Calculated properties

Crystal; Symmetry; Case; Functional; Remark; Result; observed
LuMgPO; R-3m; -; DFT (PBEsol); -; "elastic constant C13 59.87 GPa; elastic constant C33 155.0 GPa; elastic constant C44 71.98 GPa; Poisson's ratio (Hill average) 0.263; longitudinal speed of sound in a polycrystal 5.200 km/s; transverse speed of sound in a polycrystal 2.950 km/s"; -
Hf1 Pt2 S3 Se3; Cm; -; r²SCAN+D3(BJ)-ATM+SOC; -; electron effective mass 0.49 m_e; -
Ag1 Cs2 Li1 O4 Th1; Cm; in the unit cell of Rb2LiAgThO4; DFT (r2SCAN); without LO-TO splitting; highest zone-center phonon 620 cm-1; -
La1 Si2; I41/amd; in the unit cell of YSi2; PET-OMat-S (machine-learned potential); without LO-TO splitting; highest zone-center phonon 425 cm-1; -
B2 Ba1 Cd1 O6 Sr1; Cm; -; hybrid DFT (HSE06); -; formation energy -2.55 eV/atom; -
La3CaAu; Pm-3m; -; DFT (r2SCAN); -; calculated band gap 0.00 eV; -
double perovskite Ba2ScNbO6; Fm-3m; external pressure of 8 GPa; DFT (LDA); -; calculated band gap 2.76 eV; -
S5 Te1 Zn6; Cm; uniaxially strained by +2% along [010], zero transverse strain; DFT (r2SCAN); -; "energy relative to the unstrained cell 3.174 meV/atom; uniaxial stress, positive in tension 2.382 GPa"; -
TiZrSnS6; Cm; +0.8% biaxial strain in the (001) plane; r²SCAN+D3(BJ); -; "lattice constant a 13.29 Å; lattice constant b 3.611 Å; lattice constant c 8.616 Å; density 3.752 g/cm³; mean distance to the nearest neighbour 2.475 Å; shortest distance from Sn to its first shell of neighbours 2.534 Å"; -
Ca1 Ga2 Pd2 Sr1; P-3m1; -; DFT (r2SCAN); -; density of states within about 0.2 eV of the Fermi level 0.584 states/eV per atom; -
alpha-PbO2-type GeO2; -; -; hybrid DFT (HSE06); -; calculated smallest direct gap 4.064 eV; GeO2 (rutile, P42/mnm): band gap 4.68 eV (10 K, optical absorption)
Ge2SiN4; Imma; -1.5% biaxial strain in the (001) plane; PET-OMAD-S (machine-learned potential); -; "mean lattice thermal conductivity at 300 K 63.73 W/(m K); mean lattice thermal conductivity at 300 K with a single isotope of each element 69.73 W/(m K)"; -
Y3LuO; Pm-3m; -; DFT (r2SCAN); -; volume 23.8 Å³/atom; -
Rh2ZnAl; Fm-3m; +1% uniaxial strain along [001]; DFT (LDA); -; volume 12.9 Å³/atom; -
Bi1 Ca1 Li1; P63mc; -; DFT (r2SCAN); -; hole mass (harmonic mean over directions) 0.590 m_e; -
BaCaCu; P4/nmm; -; PET-OMAD-S (machine-learned potential); -; lowest optical phonon at the zone centre (negative if imaginary) 26.85 cm⁻¹; -